DFT results

| crystal | space group | method | remark | result | observed |
|---|---|---|---|---|---|
| rock-salt SnTe | Fm-3m | r2SCAN+D3 | negative for an imaginary frequency, so the structure is unstable in this method; without LO-TO splitting | highest optical phonon frequency at Γ -34 cm^-1 | zone-centre TO phonon 3.2 meV (rock salt, 4 K) |
| Fe2B2O5 | P-1 | r2SCAN+D3 | D3 may have made this false | computed bandgap 0.74 eV | band gap 3.6 eV (absorption edge from diffuse reflectance) |
| magnesium dibromide | #164 | r2SCAN+rVV10 | - | cohesive energy 3.30 eV per atom | cohesive energy 3.12 eV per atom (heats of formation) |
| wurtzite indium mononitride | - | MACE-MPA-0 (a learned potential that was trained on PBE), at its own relaxed structure and not DFT's | - | volume per atom 16.2 Å³/atom | volume 15.39 Å³/atom (diffraction) |
| alpha-anhydrous beryllium sulfate | - | AM05 | - | lattice parameter along the a axis 4.601 Å; lattice parameter c 6.949 Å | a = 4.493, c = 6.894 Å (tetragonal) |
| CeSn3 | #221 | B3LYP | - | heat of formation -0.39 eV per atom | formation enthalpy -234 kJ/mol (give or take 0.021, by direct calorimetry) |
| alpha-trizinc diphosphide | #137 | vdW-DF3-opt2 | - | heat of formation -0.18 eV per atom | formation enthalpy -159 kJ/mol (tetragonal, 298 K) |
| B2CsNbO6 | #31 | PBEsol | - | lattice parameter along the a axis 7.577 Å; cell length b 3.974 Å; lattice parameter c 9.754 Å | a = 7.527, b = 3.988, c = 9.717 Å (diffraction, on the paper's own axes) |
| pentacalcium fluoride triphosphate | #176 | revTPSS | - | lattice parameter along the a axis 9.390 Å; lattice parameter c 6.896 Å | a = 9.364, c = 6.89 Å (fluorapatite, single crystal, flux-grown, near stoichiometric) |
| barium magnesium tetrafluoride | #36 | rVV10 | - | polycrystalline shear modulus G 31.9 GPa; Young's modulus (isotropic average) 81.4 GPa; aggregate Poisson's ratio 0.275; single-crystal elastic constant C11 137 GPa; single-crystal elastic constant C12 36.3 GPa; single-crystal elastic constant C13 65.8 GPa | shear modulus 33.18 GPa (orthorhombic, 293 K, Hill average of measured single-crystal constants, ultrasonic pulse), Poisson's ratio 0.269 (orthorhombic, 293 K, Hill average of measured single-crystal constants, ultrasonic pulse) |
| Mo2BC | Cmcm | AM05 | - | lattice parameter along the a axis 3.071 Å; cell length b 17.310 Å; lattice parameter c 3.047 Å | - |
| CdCl2-type nickelous iodide | - | r2SCAN+D3 | - | μ_spin(Ni) 1.41 Bohr magnetons | ordered moment 1.6 μB (for Ni, 4.2 K, neutron diffraction) |
| holmium vanadate | #141 | B3LYP | - | polycrystalline shear modulus G 55.1 GPa; Young's modulus (isotropic average) 146 GPa; aggregate Poisson's ratio 0.322; single-crystal elastic constant C11 246 GPa; single-crystal elastic constant C12 45.9 GPa; single-crystal elastic constant C13 87.2 GPa | C11 246.4 GPa |
| Ca3Fe2O12Si3 | #230 | PBEsol | - | bulk modulus B0 147 GPa | bulk modulus 159 GPa (andradite, single crystal, isothermal, static compression) |
| A15 vanadium-gallium | - | vdW-DF2 | - | μ_spin(V) 0.00 Bohr magnetons | - |
| gamma-CuBr | F-43m | vdW-DF-cx | - | heat of formation -0.20 eV per atom | formation enthalpy -0.542 eV/atom (298 K) |